Compound; Space group; System; Functional; Remark; Longitudinal acoustic velocity (polycrystalline average) [km s⁻¹]; Shear sound speed (polycrystalline) [km s⁻¹]; Debye temperature from elastic constants [K]; measured
B1 indium nitride; -; -; GFN1-xTB (tight binding); -; 5.438; 3.110; 423.2; InN (P63mc): Debye temperature = 660 K (298 K)
wurtzite aluminum phosphide; No. 186; -; GGA-PBEsol; -; 7.867; 4.324; 524.6; AlP (F-43m): Debye temperature = 687 K (300 K)
rhombohedral ordered Hf0.5Zr0.5; No. 166; -; r²SCAN; -; 3.917; 2.014; 236.5; -
L12 Pt3Fe; Pm-3m; -; SevenNet-l3i5 (machine-learned potential); not the ground state; 4.936; 2.386; 325.2; -
cubic Ba2RuTaO6 (barium ruthenium tantalum oxide); No. 225; -; MACE-MPA-0 (machine-learned potential); -; 5.701; 2.970; 412.2; -
rhombohedral ordered Ga0.2Al0.8As; No. 160; -; GGA-PBEsol; -; 5.582; 3.163; 369.2; -
alpha-aluminum; -; -; EAM (force field); -; 6.358; 3.084; 404.4; longitudinal speed of sound = 6.42 km/s (approximate), transverse speed of sound = 3040 m/s (298 K, rolled), Debye temperature = 398 K (representative value)
cubic Nb4CN3; No. 221; -; PET-OMat-S (machine-learned potential); -; 7.331; 3.775; 563.2; -
cubic ordered Sn0.125Ge0.875; No. 215; on the lattice of SnSi7; LDA; -; 5.319; 2.938; 353.3; -
cubic ZrNbCl6 (zirconium niobium chloride); No. 225; -; SevenNet-0 (machine-learned potential); -; 4.640; 2.554; 269.8; -
rock-salt ScN; Fm-3m; -; SevenNet-0 (machine-learned potential); -; 8.442; 4.778; 701.1; Debye temperature = 721 K
Ru2AsSi; Fm-3m; -; SevenNet-l3i5 (machine-learned potential); -; 5.010; 1.336; 190.6; -
2H-silicon; -; -; GGA-PBE; -; 8.663; 5.203; 626.9; Si (Fd-3m): longitudinal speed of sound = 9 km/s (anisotropic), transverse speed of sound = 5.5 km/s, Debye temperature = 640 K
Pd3Rh; Pm-3m; -; SevenNet-l3i5 (machine-learned potential); -; 4.722; 2.281; 308.4; -
δ-vanadium nitride; -; -; GFN1-xTB (tight binding); -; 5.829; 2.653; 439.7; Debye temperature = 420 K (B1, calorimetric, computed per mole of metal atoms only, low-temperature specific heat)
GaP; F-43m; on the lattice of InP; GGA-PBEsol; -; 4.772; 3.350; 368.7; unstrained GaP (sphalerite, F-43m): Debye temperature = 446 K
cubic technetium trioxide; No. 221; -; PET-MAD-S 1.6 (machine-learned potential); -; 9.217; 5.218; 734.8; -
face-centered cubic iridium; -; -; PET-MAD-S 1.6 (machine-learned potential); -; 4.807; 2.854; 387.7; longitudinal speed of sound = 5.444 km/s (298 K, quasi-isotropic), transverse speed of sound = 3.14 km/s (cubic, 0 K), Debye temperature = 420 K (calorimetric, limit T to 0 K)
fcc copper; -; -; WC; doubtful; 5.225; 2.515; 374.4; longitudinal speed of sound = 4759 m/s (annealed), transverse speed of sound = 2.31 km/s (298 K, isotropic medium value), Debye temperature = 343 K (fcc)
CrTiN2; P4/mmm; on the lattice of CrZrN2; GGA-PBE; -; 7.139; 4.528; 668.8; -
purple gold (AuAl2); -; on the lattice of AuGa2; PET-MAD-S 1.6 (machine-learned potential); -; 4.402; 2.243; 281.2; unstrained AuAl2 (Fm-3m): Debye temperature = 192 K (from 197Au recoil-free fraction, Mössbauer recoil-free fraction)
cubic intermetallic ScCuCdAl; No. 216; -; PET-OMat-S (machine-learned potential); -; 4.611; 2.396; 307.3; -
rocksalt zirconium nitride; No. 225; -; MACE-MPA-0 (machine-learned potential); -; 7.667; 4.220; 607.6; Debye temperature = 515 K (B1, calorimetric, computed per mole of metal atoms, not per mole of all atoms, low-temperature specific heat)
ZnO; R-3m; on the lattice of NiO; SevenNet-l3i5 (machine-learned potential); -; 6.965; 3.323; 526.9; "unstrained ZnO (P63mc): transverse speed of sound = 2.84 km/s (Voigt-Reuss-Hill average of measured elastic constants); unstrained ZnO (hexagonal, point group 6mm, P63mc): longitudinal speed of sound = 6400 m/s (single crystal, extensional mode); unstrained ZnO (zincite, P63mc): Debye temperature = 410 K (polycrystal, 298 K, from elastic constants, 99% dense)"